| Crystal | Space group | System | Method | Result | measured |
|---|---|---|---|---|---|
| Ga5As4Sb | Cm, no. 8 | - | PBEsol | lattice constant a 13.47 Å; lattice constant b 4.067 Å; lattice constant c 9.956 Å | - |
| In6Se5S | Cm, no. 8 | - | r2SCAN+D3(BJ) | lattice constant a 20.39 Å; lattice constant b 3.998 Å; lattice constant c 9.580 Å; density 5.313 g/cm³; mean distance to the nearest neighbour 2.614 Å; β of the conventional cell 116.7 ° | - |
| GeSi2N4 | Imma | Bi substituting for Ge, 1 in 4 | PBEsol | lattice constant a 5.681 Å; lattice constant b 5.718 Å; lattice constant c 8.042 Å; mean distance from the doped site to its 6 nearest neighbours 2.183 Å; change in volume per atom 5.455 % | - |
| Ga5As3Sb2 | R3m, no. 160 | - | PBE | lattice constant a 4.201 Å; lattice constant c 51.47 Å; density 5.173 g/cm³; mean distance to the nearest neighbour 2.526 Å; mean distance from Ga to its 4 nearest neighbours 2.574 Å | - |
| monoclinic ZrO2 | - | - | PBEsol | lattice constant a 5.128 Å; lattice constant b 5.212 Å; lattice constant c 5.295 Å; density 5.864 g/cm³; mean distance to the nearest neighbour 2.083 Å; β of the conventional cell 99.61 ° | a = 5.147, b = 5.205, c = 5.319 Å (powder XRD, on the paper's own axes), density 5.7 g/cm³ (monoclinic) |
| LaYPd5Zn5 | P3m1, no. 156 | - | PBEsol | lattice constant a 5.295 Å; lattice constant c 8.565 Å | - |
| NbPdSi | Pnma, no. 62 | - | PBEsol | lattice constant a 6.404 Å; lattice constant b 3.744 Å; lattice constant c 7.413 Å | a = 6.43, b = 3.767, c = 7.444 Å (Guinier powder X-ray diffraction, on the paper's own axes) |
| rocksalt MgS | - | As on the S site (AsS), 12.5% As substitution | r2SCAN | lattice constant a 5.247 Å; mean distance from the doped site to its 6 nearest neighbours 2.659 Å; change in volume per atom 2.530 % | - |
| AgCo3 | Pm-3m, no. 221 | - | PBE | lattice constant a 3.695 Å; density 9.371 g/cm³; mean distance to the nearest neighbour 2.613 Å; shortest distance between two atoms 2.613 Å | - |
| 2H delafossite CuGaO2 | - | - | PBEsol | lattice constant a 2.970 Å; lattice constant c 11.42 Å | - |
| Pd5CdSe | P4/mmm | Al substituting for Cd, 1 in 4 | PBE | lattice constant a 4.056 Å; lattice constant c 7.082 Å; mean distance from the doped site to its 12 nearest neighbours 2.797 Å; change in volume per atom -1.173 % | - |
| HgGaAlO4 | R3m, no. 160 | - | PBEsol | lattice constant a 3.138 Å; lattice constant c 28.07 Å; density 7.519 g/cm³; mean distance to the nearest neighbour 1.957 Å; shortest distance between two atoms 1.830 Å | - |
| Sc2VN3 | P-3m1, no. 164 | Ti on the vanadium site (Ti(V)), substituted fraction x = 1/4 | LDA | lattice constant a 3.037 Å; lattice constant c 7.467 Å; mean distance from the doped site to its 6 nearest neighbours 2.096 Å; change in volume per atom 0.946 % | - |
| La5Sb3 | P63/mcm, no. 193 | Sr on the La site (SrLa) (8-fold site), substituted fraction x = 1/20 | r2SCAN | lattice constant a 9.576 Å; lattice constant c 6.715 Å; mean distance from the doped site to its 8 nearest neighbours 3.429 Å; change in volume per atom 0.403 % | - |
| PtCu4 | Immm | - | PBEsol | lattice constant a 2.664 Å; lattice constant b 3.521 Å; lattice constant c 12.98 Å; density 12.26 g/cm³; mean distance to the nearest neighbour 2.511 Å; shortest distance between two atoms 2.488 Å | - |
| alpha-GeTe | R3m, no. 160 | - | PBEsol | lattice constant a 4.160 Å; lattice constant c 10.47 Å; density 6.358 g/cm³; mean distance to the nearest neighbour 2.830 Å; shortest distance between two atoms 2.830 Å | a = 4.156, c = 10.663 Å (rhombohedral), density 6.14 g/cm³ |
| V3GeN | Cmcm, no. 63 | C on the N site (C(N)), substituted fraction x = 1/6 | r2SCAN | lattice constant a 3.035 Å; lattice constant b 10.02 Å; lattice constant c 7.731 Å; mean distance from the doped site to its 6 nearest neighbours 2.011 Å; change in volume per atom 0.198 % | - |
| W2Se3S | Cm, no. 8 | - | PBE+D3(BJ) | lattice constant a 11.26 Å; lattice constant b 6.499 Å; lattice constant c 7.344 Å; density 9.122 g/cm³; mean distance to the nearest neighbour 2.469 Å; β of the conventional cell 120.4 ° | - |
| As3SbSe3Te3 | P1, no. 1 | Hf on the As site (HfAs) (next to 3 Se and 3 Te), substituted fraction x = 1/9 | PBEsol | lattice constant a 3.965 Å; lattice constant b 7.014 Å; lattice constant c 9.774 Å; mean distance from the doped site to its 6 nearest neighbours 2.783 Å; change in volume per atom 0.767 % | - |
| Au2PbP2 | Cmcm | - | r2SCAN | lattice constant a 3.278 Å; lattice constant b 11.45 Å; lattice constant c 11.25 Å | a = 3.236, b = 11.371, c = 11.218 Å (diffraction, on the paper's own axes) |
| PtPdSi | I-4m2, no. 119 | - | PBE | lattice constant a 4.084 Å; lattice constant c 5.649 Å; density 11.62 g/cm³; mean distance to the nearest neighbour 2.483 Å; shortest distance between two atoms 2.483 Å | - |
| HfTa2C3 | Immm, no. 71 | - | r2SCAN | lattice constant a 3.196 Å; lattice constant b 4.511 Å; lattice constant c 9.579 Å; density 13.86 g/cm³; mean distance to the nearest neighbour 2.250 Å; shortest distance between two atoms 2.248 Å | - |
| Al2CO | R3m, no. 160 | - | PBEsol | lattice constant a 3.232 Å; lattice constant c 15.11 Å; density 2.988 g/cm³; mean distance to the nearest neighbour 1.915 Å; mean distance from O to its 4 nearest neighbours 1.997 Å | Al2CO (wurtzite, P63mc): density 3.09 g/cm³ (X-ray density) |
| MgIn5 | P-62m, no. 189 | - | PBE | lattice constant a 5.828 Å; lattice constant c 5.401 Å | - |